Pb2ZrTiO6 (Amm2), -1.5% biaxial strain in the (001) plane / PBE / E(ε) − E(0) 0.967 meV/atom / direction-averaged in-plane stress σip (positive for tension) -0.754 GPa
Li2Te (dilithium telluride) (Fm-3m, #225), under an applied pressure of 4 GPa / PET-OMat-S+D3(BJ) (machine-learned potential) / cell volume per atom 19 Å³/atom; vs lab value: Li2Te (Fm-3m) at ambient pressure: volume = 22.93 Å³/atom (diffraction)